Calculated properties

Experimentally, PbO (P4/nmm) has a volume of 19.68 Å³/atom (77 K, diffraction).
Q: What does r2SCAN+rVV10 give for PbO [I4/m]?
A: The volume is 22 Å^3/atom.

Task: estimate the r2SCAN meta-GGA result for BaVN3 [P2_1/m].
Answer: volume 15 Å^3/atom